crystal & space group & system & measured & functional & remark & highest Γ-point phonon frequency [cm-1] \\
\hline
tetragonal Pb$_{2}$TeS & P4/mmm & - & - & PET-OMAD-S (machine-learned potential) & without LO-TO splitting & 97 \\
PbSe & - & two-dimensional crystal, on the lattice of SnSe & - & PBE & doubtful: a control may not isolate what it is meant to, or may not be quite as described; without LO-TO splitting & 161 \\
trigonal Rb$_{2}$PtC$_{2}$ & P$\bar{3}$m1 & - & highest zone-centre phonon = 1833 cm⁻¹ (powder, Raman) & CHGNet 0.3.0 (machine-learned potential) & without LO-TO splitting & 1700 \\
cubic SiGe$_{3}$C$_{4}$ & P$\bar{4}$3m & - & - & PBEsol & without LO-TO splitting & 776 \\
rutile SnO$_{2}$ & P4$_{2}$/mnm & - & highest zone-centre phonon = 773 cm⁻¹ (rutile (cassiterite), Raman) & rigid-ion Morse (force field) & without LO-TO splitting & 857 \\
trigonal Si$_{2}$GeSn & P3m1 & +3% biaxial strain in the (0001) plane & - & PET-OMAD-S (machine-learned potential) & without LO-TO splitting & 361 \\
L12 MnNi$_{3}$ & - & - & - & PBEsol & without LO-TO splitting & 301 \\
orthorhombic CaPbSn$_{2}$O$_{6}$ & Pmm2 & - & - & SevenNet-l3i5 (machine-learned potential) & without LO-TO splitting & 711 \\
trigonal Zn$_{6}$SeS$_{2}$Te$_{3}$ & P31m & -0.8% biaxial strain in the (0001) plane & - & PBEsol & without LO-TO splitting & 304 \\
rhombohedral GeSi$_{9}$ & R3m & - & - & PET-OMat-S (machine-learned potential) & without LO-TO splitting & 500 \\
tetragonal BaPbSn$_{2}$O$_{6}$ & I4mm & on the lattice of BaPbTi2O6 & - & PBEsol & without LO-TO splitting & 903 \\
trigonal SiGe & P$\bar{3}$m1 & +2.4% biaxial strain in the (11-20) plane, other dimensions held & Si0.5Ge0.5 (diamond-type random alloy, Fd-3m): highest zone-centre phonon = 490 cm⁻¹ (film, 300 K, Raman scattering) & PBE & without LO-TO splitting & 449 \\
Sn2PbSi & P-4m2 & - & - & PET-MAD-S 1.6 (machine-learned potential) & without LO-TO splitting & 307 \\
cubic RuNiSi & F$\bar{4}$3m & - & - & PET-OMat-S (machine-learned potential) & without LO-TO splitting & 276 \\
Mg2Sn & Fm-3m & on the lattice of Mg2Pb & unstrained Mg2Sn (antifluorite, Fm-3m): highest zone-centre phonon = 221 cm⁻¹ (ceramic, 300 K, Raman spectroscopy) & vdW-DF-cx & without LO-TO splitting & 240 \\
BiSbTe3 & Cc & - & BiSbTe3 (alloy, R-3m): highest zone-centre phonon = 155.5 cm⁻¹ (Raman) & PET-MAD-S 1.6 (machine-learned potential) & without LO-TO splitting & 164 \\
wurtzite GaAs & P6$_{3}$mc & +1.5% uniaxial strain along [0001], other dimensions held & GaAs (P63mc): highest zone-centre phonon = 267 cm⁻¹ (nanostructure, Raman scattering at room temperature) & MACE-MPA-0+D3(BJ) (machine-learned potential) & without LO-TO splitting & 252 \\
fergusonite YNbO$_{4}$ & C2/c & - & highest zone-centre phonon = 815 cm⁻¹ (M fergusonite (monoclinic), powder, Raman-active modes only, Raman spectroscopy) & r2SCAN & without LO-TO splitting & 811 \\
tetragonal ThAu$_{2}$Al$_{2}$ & P4/nmm & -0.75% biaxial strain in the (110) plane & - & PBEsol & without LO-TO splitting & 353 \\
TiSiC2 & P3m1 & - & - & r2SCAN & without LO-TO splitting & 842 \\
β-MgCl2 & P-3m1 & - & - & rVV10 & without LO-TO splitting & 333 \\
rhombohedral PbZnTe$_{2}$ & R$\bar{3}$m & - & - & PBE & without LO-TO splitting & 141 \\
triclinic La$_{3}$GeI$_{5}$ & P$\bar{1}$ & - & - & PET-OMAD-S (machine-learned potential) & without LO-TO splitting & 325 \\
orthorhombic GeSi$_{7}$ & Cmm2 & at 3 GPa & - & Tersoff (force field) & without LO-TO splitting & 596 \\